Simulation summary

| formula | space group | method | volume [A^3/atom] | measured |
|---|---|---|---|---|
| NaYSi2O4(OH)4 | P1 | r2SCAN+rVV10 | 9.3 | - |
| Th5Y2O13 | P1, triclinic | r²SCAN | 15.0 | - |
| KPF6 (potassium hexafluorophosphate) | Fm-3m, cubic | r2SCAN0 | 18.9 | KPF6 (Pa-3): volume 14.32 Å³/atom (diffraction) |
| Ru4WLaGe3 | P4/mmm, tetragonal | r²SCAN | 16.8 | - |
| VFeK2O5 | P21, monoclinic | r2SCAN+U | 18.3 | - |
| VMgSiO4 | Imma, orthorhombic | r2SCAN+U | 9.7 | - |
| BaRaGe | Pnma, orthorhombic | HSE06 | 41.4 | - |
| ZnCuP2O7 | C2, monoclinic | r²SCAN | 10.8 | - |
| ScCuGa | Pnma | PBE | 16.8 | - |
| TaFe | Pm-3m | r²SCAN | 14.3 | - |
| Na5CuO2S | P4/mmm | PBE | 19.1 | volume 18.84 Å³/atom (diffraction) |
| Hf4Lu2O11 | Cm, monoclinic | HSE06 | 11.8 | - |
| Mn2TlAsTe | P4/mmm | r2SCAN+rVV10 | 25.4 | - |
| Zr2Br3Cl | Pm, monoclinic | r2SCAN+rVV10 | 24.6 | - |
| AuSrOBr | R3m, rhombohedral | PBE | 26.8 | - |
| ZrScTlS6 | C2/m, monoclinic | r2SCAN+rVV10 | 21.9 | - |
| Na3OI | P63/mmc, hexagonal | r²SCAN | 25.2 | - |
| CsICl2 | R-3m | r²SCAN | 36.3 | volume 35.27 Å³/atom (diffraction) |
| RbCsTeO3 | P-3m1, trigonal | r2SCAN+rVV10 | 23.5 | - |
| TiScRbO4 | I-4, tetragonal | r²SCAN | 20.6 | - |
| Sn2RhTb2 | C2/m, monoclinic | PBE | 24.5 | - |
| Hg13Mn2Li2O3 | C2/m, monoclinic | r²SCAN | 20.3 | - |
| CoVP2 | P-3m1, trigonal | r²SCAN | 13.0 | - |
| LiHSe (lithium hydrogen selenide) | Ama2, orthorhombic | r2SCAN+rVV10 | 17.9 | - |